DFT results

AlBNP (P3m1, No. 156), -0.5% uniaxial strain parallel to [1-100]; HSE; computed Eg: 2.0 eV
2H-CSi (P6_3mc, No. 186); GGA-PBEsol; computed Eg: 2.1 eV [experiment: band gap = 3.3 eV (2H)]
CaMg2N2 (P-3m1, No. 164), (0001) plane strained biaxially by -1.6%; GGA-PBEsol; computed Eg: 2.3 eV [experiment: unstrained CaMg2N2 (trigonal P-3m1): band gap = 3.2 eV (powder, 300 K, diffuse reflectance)]
α-GaN, (11-20) plane strained biaxially by -0.8%; r²SCAN; computed Eg: 2.4 eV [experiment: unstrained GaN (hexagonal, P63mc): band gap = 3.4 eV]